## tetragonal Cs2H2S (space group I4/mmm)
DFT-PBEsol results
volume: 25.6 Å³ per atom

## cubic AgBC4N4 (space group P-43m), +1.5% uniaxial deformation along [111]
DFT-r2SCAN results
remark: without LO-TO splitting
highest zone-center phonon frequency: 2322 cm⁻¹

## orthorhombic SrInAlTe2Se2 (space group Pnc2)
DFT-HSE06 results
theoretical band gap: 1.88 eV

## rhombohedral Cs2PbSeSO8 (space group R3m)
DFT-PBEsol results
theoretical band gap: 3.49 eV

## orthorhombic Ti2NbIr (space group Ama2)
DFT-PBEsol results
bulk modulus: 202 GPa

## monoclinic CsGaSe2 (space group C2/c)
DFT-r2SCAN results
mean distance from the Ga site to its 4 nearest neighbours: 2.420 Å

## Th3P4-type Ti3N4
mBJ results
theoretical smallest direct gap: 0.737 eV

## tetragonal PtAg3 (space group P4/mmm)
DFT-r2SCAN results
resistivity at 300 K: 3.5 μΩ cm

## tetragonal Ir3Ga2Al (space group P4/mmm)
r²SCAN-L results
formation energy: -0.59 eV per atom

## MnSbO2I (space group P21/m), on the lattice of CdSbO2I
DFT (LDA) results
net magnetic moment: 1.00 μB per atom

## monoclinic MgZn2STeSe (space group C2)
DFT-r2SCAN results
hole mass (harmonic mean over directions): 0.409 m_e

## tetragonal ZrNi6Al (space group P4/mmm)
HISS results
theoretical band gap: 0.00 eV

## rhombohedral Na2YAgI6 (space group R3)
DFT-HSE06 results
bulk modulus: 10 GPa

## hcp Ag (space group P63/mmc), biaxial ε_∥ = -2%, (11-20) plane
DFT (LDA) results
density of states within about 0.2 eV of the Fermi level: 0.265 states/eV per atom
mean Fermi velocity: 13.76 10⁵ m/s
energy relative to the unstrained cell: 6.614 meV/atom
mean in-plane stress, positive in tension: -2.874 GPa

## tetragonal Nb2MoZn (space group P4/mmm), uniaxial strain ∥ [110]: -2.25%, transverse dimensions constant
DFT-r2SCAN results
remark: without LO-TO splitting
highest zone-center phonon frequency: 261 cm⁻¹

## orthorhombic Be3HgS2Se2 (space group Fmm2)
evGW0@PBEsol results
theoretical band gap: 3.05 eV

## rhombohedral SrMgS2O8 (space group R-3), (0001) biaxial strain, ε_∥ = +3%, ε_⊥ = 0
HISS results
lowest optical phonon at the zone centre (negative if imaginary): 48.67 cm⁻¹

## cubic PtRuAl2 (space group Fm-3m)
DFT (LDA) results
formation energy: -0.92 eV per atom

## MnO (space group Cmc21)
SevenNet-l3i5 (machine-learned potential) results
remark: doubtful: it relaxed to a cell whose proportions differ from the given one's by over 8%
volume: 14.1 Å³ per atom
expt.: MnO (Fm-3m): volume = 10.97 Å³/atom (diffraction)

## rhombohedral AlBiSbInO6 (space group R3), pressurized to 2 GPa
DFT-HSE06 results
theoretical smallest direct gap: 4.335 eV

## monoclinic NaAlSe2 (space group C2/c), biaxial ε_∥ = -1.6%, (001) plane
HISS results
lowest optical phonon at the zone centre (negative if imaginary): 64.14 cm⁻¹

## MgSnBr6 (space group R-3), -3% biaxial strain in the (0001) plane
DFT (LDA) results
volume: 25.6 Å³ per atom

## Hg3In3As2PSe3 (space group Cm), +4.5% biaxial strain in the (010) plane
DFT-r2SCAN results
energy relative to the unstrained cell: 33.65 meV/atom
mean in-plane stress, positive in tension: 4.103 GPa

## trigonal TeP2O6F2 (space group P-3), biaxial ε_∥ = -1%, (0001) plane
rVV10 results
remark: without LO-TO splitting
highest zone-center phonon frequency: 1002 cm⁻¹

## monoclinic CsRbLi2BrCl3 (space group Cm)
PET-OMat-S (machine-learned potential) results
volume: 30.6 Å³ per atom

## orthorhombic CoPdAgIn (space group Pmmm), applied [001]–[010] shear of +1.5%
vdW-DF-C09 results
remark: doubtful: it relaxed to a cell whose proportions differ from the given one's by over 8%
net magnetic moment: 0.25 μB per atom

## tetragonal AgCd2GaTe4 (space group I-42m), biaxial ε_∥ = +0.5%, (001) plane
DFT-PBEsol results
remark: without LO-TO splitting
highest zone-center phonon frequency: 194 cm⁻¹

## orthorhombic CrAu5 (space group Cmmm), (001) biaxial strain, ε_∥ = -2.25%, ε_⊥ = 0
r²SCAN-L results
theoretical band gap: 0.00 eV

## GeI2 (space group R-3m)
r²SCAN+rVV10 results
density: 5.051 g/cm³
mean distance to the nearest neighbour: 3.001 Å
lattice constant a: 4.221 Å
lattice constant c: 20.87 Å
mean distance from the Ge site to its 6 nearest neighbours: 3.001 Å

## tetragonal SrO2 (space group P42/mnm)
DFT-PBEsol results
volume: 14.9 Å³ per atom
expt.: SrO2 (I4/mmm): volume = 13.76 Å³/atom (diffraction)

## hexagonal Ta4Ti3 (space group P6/mmm)
DFT (LDA) results
remark: doubtful: it relaxed to a cell whose proportions differ from the given one's by over 8%
density of states within about 0.2 eV of the Fermi level: 1.257 states/eV per atom

## rhombohedral HgGa4P4Se (space group R3m), biaxial ε_∥ = +1.5%, (0001) plane
DFT-r2SCAN results
lowest optical phonon at the zone centre (negative if imaginary): 24.41 cm⁻¹